First-principles data

Q: What does PBEsol give for rock-salt LaP (Fm-3m) (at 2 GPa) (remark: without LO-TO splitting)?
A: The highest Γ-point phonon frequency is 177 cm⁻¹.

Task: estimate the PBEsol result for Al2 As1 In1 P2 (P3m1) (remark: without LO-TO splitting).
Answer: highest Γ-point phonon frequency 417 cm⁻¹

Q: What does PBEsol give for α-B (R-3m) (-1.6% biaxial strain in the (10-10) plane) (remark: without LO-TO splitting)?
A: The highest Γ-point phonon frequency is 1230 cm⁻¹.

Task: estimate the PET-OMAD-S (machine-learned potential) result for B1 NaI (remark: without LO-TO splitting).
Answer: highest Γ-point phonon frequency 113 cm⁻¹
As measured, NaI (Fm-3m) has a highest zone-centre phonon of 115 cm⁻¹ (film, far-infrared transmission).